DFT results

When Hf3TaN in Pm-3m is calculated with HSE06 hybrid DFT (remark: doubtful: it includes the strain energy of another functional's geometry), the formation energy from the elements is -0.8 eV per atom. We ran DFT (PBEsol) on Ruddlesden-Popper Sr2TiO4 in I4/mmm and found that its formation energy from the elements is -3.2 eV per atom. In the lab, it shows a formation enthalpy of -2288 kJ/mol (298 K, Kubaschewski's thermochemical tables). We ran SG4 on Cs4GaI5 in #79 (remark: doubtful: it includes the strain energy of another functional's geometry) and found that its formation energy from the elements is -1.3 eV per atom. We ran PET-MAD-S 1.6 (machine-learned potential) on Cd2MgSeTe2 in #8 and found that its formation energy from the elements is -0.8 eV per atom. We ran DFT (PBEsol) on Y3Sc3AuSi2 in #189 and found that its formation energy from the elements is -0.7 eV per atom. When In2Ga2N3As in #6 is calculated with DFT-LDA (remark: doubtful: it includes the strain energy of another functional's geometry), the formation energy from the elements is -0.2 eV per atom. When CaBiBO4 in #12 is calculated with MACE-MPA-0+D3(BJ) (machine-learned potential), the formation energy from the elements is -2.4 eV per atom. We ran HSE06 hybrid DFT on Na4ZnAsP in #160 and found that its formation energy from the elements is -0.5 eV per atom. We ran SevenNet-l3i5 (machine-learned potential) on Ti2RhPtAl2 in #187 and found that its formation energy from the elements is -0.9 eV per atom. When Sr3Ga3Ge2SbO14 in #150 is calculated with SevenNet-l3i5 (machine-learned potential), the formation energy from the elements is -2.2 eV per atom. When PdAu3 in I4/mmm is calculated with DFT (PBEsol), the formation energy from the elements is -0.1 eV per atom. In the lab, PdAu3 (alloy, Fm-3m) shows a formation enthalpy of -32 kJ/mol (298 K, direct reaction calorimetry). We ran DFT-LDA on ZnHgPb2O6 in #146 and found that its formation energy from the elements is -1.3 eV per atom. We ran DFT (PBEsol) on HfZrMoPt in #99 and found that its formation energy from the elements is -0.6 eV per atom. When ZrTi3N4 in #47 is calculated with DFT (PBEsol), the formation energy from the elements is -1.9 eV per atom. We ran DFT (PBEsol) on In2Al5As5P2 in #160 and found that its formation energy from the elements is -0.4 eV per atom. When ScNbCo4 in #216 is calculated with AM05 (remark: doubtful: it includes the strain energy of another functional's geometry), the formation energy from the elements is -0.2 eV per atom.